With r²SCAN, we obtain for the (11-20) surface of silver bifluoride (R-3m) (film thickness 9.3 Å) a calculated band gap E_g of 2.18 eV. Calculations on half-Heusler LiMgP (F-43m) with GW (G0W0@PBE) yield a calculated band gap E_g of 2.27 eV. In experiments on it, the optical gap is 2.43 eV (taken as a direct gap, at an unstated temperature).